NaCl-type ScS, compare: structure by BEEF-vdW => formation energy calculated with the BEEF-vdW functional -1.872 eV/atom, standard deviation σ_BEEF of the formation energy E_f 0.185 eV/atom, BEEF-vdW error estimate for the energy above the trial's reported lower-lying structure 12 meV per atom, ensemble probability of being more stable than the lower-energy structure reported in its trial 7 %; vs experiment: formation enthalpy = -413 kJ/mol (NaCl type, 298 K)
β-SnSe by r²SCAN => splitting between the top two valence bands at the VBM 1.11 eV
ilmenite-type MgGeO₃ by optB86b-vdW => computed band gap 3.89 eV; vs experiment: MgGeO3 (Pbca): optical gap = 5.68 eV (polycrystal, 295 K, diffuse reflectance)
Ga2TiO5 [Cmcm] by a search for hops corrected in HSE06 (with a learned potential, which alone relaxed some or all structures) (remark: here with no correction for the supercell's size) => HSE06-calculated migration energy E_m of Cu_i along the easiest route 1.063 eV
Ru₃Ta [P-6m2] by r²SCAN => compression modulus 284 GPa
Ni4Si [Cmmm] by r²SCAN => shear modulus G 99 GPa, modulus of elasticity 260 GPa
ordered Ta₀.₅Nb₀.₅O₂ [I4₁/a] by r²SCAN => shear modulus G 96 GPa, modulus of elasticity 255 GPa
PdSi₂₆C₂₇ [F-43m] by r²SCAN => V/N 10.4 A^3/atom
(10-10)-oriented Ga₃Zr₁₀Sb₃ surface [P-62m] by learned potential, on a structure that it relaxed and DFT didn't => CO adsorption energy E_ads by machine-learned force field (MLFF-optimised geometry, not re-optimised with DFT) -2.15 eV
brannerite-type V₂MgO₆ [C2/m], compare: structure by BEEF-vdW against the same structure relaxed again (remark: relaxed again to a c axis 25% longer than its try's) => BEEF-vdW energy relative to the lower-energy structure reported in its trial 15 meV per atom
Mo₁₅BiCa₈O₃₂ [C2/m] by r2SCAN+U => magnetic moment per atom 0.05 μB/atom
BeLiSb [P6₃mc] by r2SCAN+rVV10 => density 4.53 g/cc, decomposition energy (negative if stable) 13 meV per atom, cohesive energy 3.09 eV/atom
filled skutterudite LaRu4As12 [Im-3] by r²SCAN => V/N 18.4 A^3/atom
Mn₂Cs₃Cl₈ [R-3m] by r2SCAN+U+rVV10 => V/N 32.0 A^3/atom
ordered VW₀.₅Mo₀.₅ [Fm-3m] by r2SCAN, Reuss's bound at 300 K => bulk modulus (Reuss bound) at 300 K calculated with r²SCAN 240.6 GPa
In₃Sr₇O₂ [I4/mmm] by r²SCAN => ΔE_f -1.23 eV/atom